- MnGe2I6 in No. 162: r2SCAN+U+rVV10 theoretical direct gap Eg^dir 2.62 eV, theoretical energy gap including spin-orbit interaction 2.50 eV
- C14H32B2CoO18 in P-1: HSE06 theoretical direct gap Eg^dir 3.93 eV
- Ca6AlN5 (calcium aluminum nitride) in No. 193: HSE06 theoretical direct gap Eg^dir 1.77 eV, theoretical energy gap including spin-orbit interaction 1.50 eV
- MgP2 (magnesium phosphide) in No. 33: GW (G0W0@r2SCAN) theoretical direct gap Eg^dir 2.56 eV, Z(VBM) 0.75, quasiparticle weight at the conduction band minimum 0.78
- BaBiS2F in No. 129: HSE06 theoretical direct gap Eg^dir 1.32 eV, theoretical energy gap including spin-orbit interaction 0.82 eV, theoretical lowest direct energy gap with spin–orbit effects 0.82 eV
- Fr5AgO2Se in No. 123: HSE06 theoretical direct gap Eg^dir 1.83 eV, theoretical energy gap including spin-orbit interaction 1.79 eV, theoretical lowest direct energy gap with spin–orbit effects 1.84 eV
- Ag2SeO3 in P21/c: HSE06 theoretical direct gap Eg^dir 3.43 eV, theoretical energy gap including spin-orbit interaction 3.32 eV [experiment: band gap = 3.72 eV (powder, diffuse reflectance)]
- CuReF6 (copper rhenium fluoride) in No. 2: HSE06 theoretical direct gap Eg^dir 2.21 eV